DFT results

With PBEsol, we obtain for lead titanium tin oxide (Pb₂TiSnO₆) [P4mm, #99] a wavenumber of the lowest-lying optical phonon at the Brillouin zone centre (negative if imaginary) of -90.61 1/cm and a relative permittivity εr (electronic contribution, averaged over directions) of 6.770. Calculations on ordered Hg₀.₅Zn₀.₅Se [P6₃mc, #186] with r²SCAN yield an isotropic shear modulus μ (Hill approximation) of 19.57 GPa, an E_Hill of 52.55 GPa, a second-order elastic constant C11 of 78.98 GPa, a second-order elastic constant C12 of 43.15 GPa and a second-order elastic constant C13 of 39.08 GPa. Calculations on the Pd-Ni-Sn compound PdNiSn₂ [P2₁/m, #11] with PBE yield a volume of 19.1 Å³/atom. With optB86b-vdW, we obtain for Na4VSiF12 [R-3m] a theoretical energy band gap of 0.00 eV. With PBE, we obtain for cubic barium metastannate a volume of 14.7 Å³/atom. In experiments on it, the volume is 13.87 Å³/atom (diffraction). Calculations on ordered Al₀.₇₅Ga₀.₂₅As [P-43m, #215] (biaxially strained by -2.25% in the (111) plane) with MACE-MPA-0 (machine-learned potential) yield a volume of 22.8 Å³/atom. Calculations on a 2D form of As2 Ge1 S1 Te3 (in the unit cell of GeSb₂STe₃) with PBE yield a theoretical energy band gap of 0.16 eV. Calculations on TiSiO4 [P2] (-1% biaxial strain in the (001) plane) with PBEsol yield a maximum distance from O to its first-shell neighbors of 1.813 Å. With r²SCAN+D4, we obtain for Cu2 Mg1 O4 Si1 [P-3m1, #164] a theoretical energy band gap of 0.00 eV. Calculations on In1 S2 Se2 Ta1 [Pm, #6] with PET-MAD-S 1.6+D3(BJ) (machine-learned potential) yield a volume of 23.5 Å³/atom. Calculations on BaZrTe3 [P63/mmc] with PBE yield a D_calc of 5.811 g/cm3, an average distance from each atom to its closest neighbor of 3.106 Å, a cell parameter a of 7.793 Å, a lattice parameter c of 6.644 Å and a ⟨dNN⟩ (Te site, 2-fold coordination) of 2.907 Å. With PBE, we obtain for Sc3InN4 [P-43m] (-1% biaxial strain in the (111) plane) a CBM effective mass of 0.32 m_e. With PET-OMat-S (machine-learned potential), we obtain for vanadium niobium nitride (VNb₅N₆) [P-6m2, #187] a wavenumber of the lowest-lying optical phonon at the Brillouin zone centre (negative if imaginary) of 76.80 1/cm. Calculations on rock-salt titanium(III) nitride [Fm-3m, #225] (biaxially strained by +1.5% in the (110) plane) with r²SCAN yield a D(E) averaged from about 0.2 eV below to about 0.2 eV above EF of 0.418 states/eV per atom and a Fermi velocity averaged over the Fermi surface of 7.179 10⁵ m/s. With MACE-MPA-0 (machine-learned potential), we obtain for cesium copper fluoride (Cs₂CuF₆) [Fm-3m, #225] (uniaxially strained by -1% along [111]) a volume of 23.0 Å³/atom. Experimentally, unstrained Cs2CuF6 (Fm-3m) has a volume of 19.41 Å³/atom (diffraction). Calculations on the Ti-Ir-Co compound TiIrCo₂ [P4/mmm, #123] with LDA yield a D(E) averaged from about 0.2 eV below to about 0.2 eV above EF of 1.059 states/eV per atom and a Fermi velocity averaged over the Fermi surface of 3.200 10⁵ m/s. With PBEsol, we obtain for Hg1 Se3 Te3 Zn5 [P3m1, #156] a D_calc of 6.087 g/cm3, an average distance from each atom to its closest neighbor of 2.522 Å, a cell parameter a of 4.173 Å, a lattice parameter c of 20.75 Å and a ⟨dNN⟩ (Hg site, 4-fold coordination) of 2.751 Å. Calculations on CsCl-type PdIn with MACE-MPA-0 (machine-learned potential) yield a volume of 17.8 Å³/atom. Calculations on CdZnO2 [P3m1] with PBE (remark: doubtful: it includes the strain energy of another functional's geometry) yield a formation energy per atom of -1.16 eV per atom. Calculations on AlB3N4 [R3m] (at 3 GPa) with MACE-MPA-0 (machine-learned potential) yield a volume of 7.0 Å³/atom. Calculations on ReSSe [P-6m2] with PBE+D3(BJ) yield a theoretical energy band gap of 0.00 eV. Measurements on ReSSe (alloy, P-1) find an optical gap of 1.39 eV (exciton peak in optical absorption). With PBEsol, we obtain for gallium aluminum phosphide (Ga₂AlP₃) [Cc, #9] (uniaxially strained by +2.25% along [001]) a maximum distance from P to its first-shell neighbors of 2.384 Å and an average transverse strain of -0.526 %. With HSE06, we obtain for cubic monostrontium ruthenate [Pm-3m, #221] (pressurized to 5 GPa) a maximum site-projected spin moment of 1.117 Bohr magnetons. In the lab, SrRuO3 (Pnma) at ambient pressure shows an ordered moment of 1.4 μB (for Ru, neutron powder diffraction). With r²SCAN, we obtain for TaNb3P4 [C2] (+2.25% uniaxial strain along [100]) an elastic strain energy of 9.192 meV per atom and a uniaxial normal stress (compression negative) of 8.258 GPa. With PBEsol, we obtain for the Ir-Ni-Cu-Al compound Ir₂NiCuAl₄ [Cmmm, #65] a volume of 12.9 Å³/atom. With PBE+D3(BJ), we obtain for tungsten vanadium sulfide (WVS₄) [P-6m2, #187] a formation energy per atom of -0.97 eV per atom. Calculations on platinum indium phosphide (Pt₅InP) [P4/mmm, #123] with PBE yield a theoretical energy band gap of 0.00 eV. Calculations on the Ru-Ti-Sn compound RuTiSn [P6₃/mmc, #194] with PET-OMat-S (machine-learned potential) (remark: without LO-TO splitting) yield a highest phonon wavenumber at q = 0 (without LO–TO splitting) of 276 1/cm. Calculations on rock-salt zirconium(III) nitride [Fm-3m, #225] (biaxially strained by +1.5% in the (001) plane) with AM05 yield a volume of 12.1 Å³/atom. When unstrained ZrN (Fm-3m) is measured, the volume is 11.99 Å³/atom (diffraction). With PBE, we obtain for tantalum niobium vanadium nitride (Ta₂Nb₅VN₈) [P3m1, #156] (pressurized to 12 GPa) a volume of 12.3 Å³/atom. Calculations on ordered Ge₀.₇₅Si₀.₂₅ [P3m1, #156] (uniaxially strained by -1.5% along [0001]) with PBE (remark: without LO-TO splitting) yield a highest phonon wavenumber at q = 0 (without LO–TO splitting) of 391 1/cm. Calculations on tantalum niobium oxide (TaNbO₅) [Pm, #6] with r²SCAN (remark: doubtful) yield a CBM effective mass of 0.59 m_e.